Computed values

DFT-r2SCAN run on Al5GaP6 in #115 finished: computed Eg^dir = 1.900 eV
sX-LDA run on zinc-blende ZnSe, under +3.38% shear between [110] and [001] finished: computed Eg^dir = 2.185 eV [measured: unstrained ZnSe (zincblende, F-43m): band gap 2.7 eV (298 K)]
B3LYP run on RbBiSe2 in R-3m finished: computed Eg^dir = 2.521 eV
DD-PBE0 run on Cu2O5Sc2Sr3Te2 in #139 finished: computed Eg^dir = 2.978 eV
optB88-vdW run on I2Sr2Te in #166 finished: computed Eg^dir = 3.267 eV
r²SCAN+SOC run on Cd3Mg2Se3Te2 in #160, uniaxial strain ε = -3.6% along [0001] finished: computed Eg^dir = 0.709 eV
OFR2 run on Ag2CdS4Zr in #82, using the CdAg2TiS4 cell parameters finished: computed Eg^dir = 2.050 eV
DFT-HSE06 run on AsB4P2Sb in #38 finished: computed Eg^dir = 1.418 eV
DFT-r2SCAN run on Cs2SnHgBr6 in R-3 finished: computed Eg^dir = 1.176 eV
DD-PBE0 run on B-V2O5 in C2/c, +1.5% shear strain between [001] and [010] finished: computed Eg^dir = 2.535 eV [measured: unstrained V2O5 (Pmmn): smallest direct gap 2.3 eV (powder, diffuse reflectance)]
r²SCAN0 run on MgZnO2 in P3m1, +2% biaxial strain in the (0001) plane finished: computed Eg^dir = 4.360 eV [measured: MgZnO2 (alloy, P63mc): band gap 4.5 eV (film)]
DFT-HSE06 run on Ba3Hf2O7 in #139, -1.5% equibiaxial strain in (100) finished: computed Eg^dir = 5.242 eV